First-principles data

1. GaLiN [P-3m1, no. 164]: hybrid DFT (HSE06) cell volume per atom 11 Å³ per atom
2. Tl4HgP2 [R-3m, no. 166]: DFT (r2SCAN) cell volume per atom 30 Å³ per atom
3. ZnNiC4N4 [I-4m2, no. 119]: DFT (r2SCAN) cell volume per atom 17 Å³ per atom
4. LiYGe [Pnma]: DFT (r2SCAN) cell volume per atom 20 Å³ per atom
5. Nowotny–Juza ZnLiP: DFT (r2SCAN) cell volume per atom 15 Å³ per atom; vs measured: volume = 16.08 Å³/atom (diffraction)
6. ZnAc2O4 [I4/mmm, no. 139]: hybrid DFT (HSE06) cell volume per atom 16 Å³ per atom
7. HoNa3Cl6 [R-3, no. 148], non-spin-polarized: DFT (r2SCAN) cell volume per atom 27 Å³ per atom; vs measured: HoNa3Cl6 (P21/c): volume = 25.39 Å³/atom (293 K, diffraction)
8. rhombohedral perovskite CsGeBr3: r2SCAN+rVV10 cell volume per atom 35 Å³ per atom
9. ReTa2S6 [Cm, no. 8]: rev-vdW-DF2 cell volume per atom 18 Å³ per atom
10. V2CaO6 [C2/m, no. 12]: r2SCAN+rVV10 cell volume per atom 13 Å³ per atom
11. SnRu4B2 [I4/mcm, no. 140]: DFT (r2SCAN) cell volume per atom 14 Å³ per atom
12. Ni3YB2 [P6/mmm, no. 191], non-spin-polarized: DFT (r2SCAN) cell volume per atom 11 Å³ per atom
13. SnBrF [Pnma]: r2SCAN+rVV10 cell volume per atom 23 Å³ per atom
14. GaBaH5 [P2_1, no. 4]: DFT (r2SCAN) cell volume per atom 12 Å³ per atom
15. HgOsSrH6 [F-43m, no. 216]: r2SCAN+rVV10 cell volume per atom 11 Å³ per atom
16. MgPb2H [P4/nmm]: DFT (r2SCAN) cell volume per atom 21 Å³ per atom
17. AcPrO2Te [Pmmn, no. 59]: DFT (r2SCAN) cell volume per atom 23 Å³ per atom
18. KMgBO3 [P213]: DFT (r2SCAN) cell volume per atom 13 Å³ per atom; vs measured: volume = 13.30 Å³/atom (295 K, diffraction)
19. ZnGa3Sb3Te [Pmm2]: DFT (r2SCAN) cell volume per atom 29 Å³ per atom
20. Ta2N [P-31m, no. 162]: DFT (r2SCAN) cell volume per atom 13 Å³ per atom
21. PdZrAs [Pnma, no. 62]: DFT (r2SCAN) cell volume per atom 17 Å³ per atom; vs measured: PdZrAs (Pmmn): volume = 16.72 Å³/atom (diffraction)
22. TmAgTe2 [P3m1, no. 156]: r2SCAN+rVV10 cell volume per atom 31 Å³ per atom
23. SnGaBaH [P3m1, no. 156]: hybrid DFT (HSE06) cell volume per atom 24 Å³ per atom
24. BeWB [P-6m2, no. 187]: DFT-PBEsol cell volume per atom 9 Å³ per atom